Simulation summary

[r2SCAN] L12 NbRu3, -2.4% biaxial strain in the (111) plane: volume = 14.0 Å³/atom
[MACE-MPA-0 (machine-learned potential)] CrSi (P2_13): volume = 12.5 Å³/atom; vs expt.: volume 12.33 Å³/atom (diffraction)
[LDA] Zr3Sc2Zn (P4/mmm): volume = 20.3 Å³/atom
[SevenNet-l3i5 (machine-learned potential)] Y3GaO6 (Cmc2_1), at 12 GPa: volume = 12.7 Å³/atom
[HSE06] CaIrSn (P4/nmm), at 1.5 GPa: volume = 22.6 Å³/atom
[LDA] CsKSbF6 (P3m1): volume = 16.1 Å³/atom
[mBEEF] perovskite Ti3AlC, +1.2% biaxial strain in the (001) plane: volume = 14.6 Å³/atom
[r2SCAN+D3(BJ)] MgHg4Se4Te (I-4m2), +3.6% biaxial strain in the (001) plane: volume = 29.7 Å³/atom
[PBEsol] Y5Ta2O12 (C2/m): volume = 13.2 Å³/atom
[PET-OMat-S (machine-learned potential)] L-Mg2NF, -1% biaxial strain in the (110) plane: volume = 11.1 Å³/atom; vs expt.: unstrained Mg2NF (I41/amd): volume 11.00 Å³/atom (diffraction)
[LDA] Zn2Si (Fm-3m): volume = 15.8 Å³/atom
[OFR2] VRh7 (Fm-3m): volume = 13.4 Å³/atom
[r2SCAN] NbPdGe (P-6m2): volume = 15.8 Å³/atom
[BEEF-vdW] VWGe4 (C2/m): volume = 15.2 Å³/atom
[PET-OMat-S (machine-learned potential)] Ta2AuAl (P4/mmm): volume = 17.1 Å³/atom
[MACE-MPA-0 (machine-learned potential)] Y2Pt3Cu (R-3m): volume = 18.4 Å³/atom
[HSE06] CsAgF5 (C2/m): volume = 19.0 Å³/atom
[SCAN+rVV10] TaVSiC3 (P3m1): volume = 11.8 Å³/atom
[PET-OMAD-S (machine-learned potential)] HgTlAlSeTe3 (P1): volume = 31.5 Å³/atom
[PBEsol] HgAt (F-43m): volume = 46.8 Å³/atom
[GFN1-xTB (tight binding)] In2Al3P5 (R3m): volume = 23.4 Å³/atom
[MACE-MPA-0 (machine-learned potential)] HfTa3In8 (I4/mmm): volume = 22.0 Å³/atom
[r2SCAN+D4] Ca3SiO (Imma), -3.6% uniaxial strain along [010]: volume = 20.1 Å³/atom; vs expt.: unstrained Ca3SiO (Pnma): volume 20.98 Å³/atom (diffraction)
[HSE06] W2S5O (C2/m) (remark: doubtful: it relaxed to a cell whose proportions differ from the given one's by over 8%): volume = 29.2 Å³/atom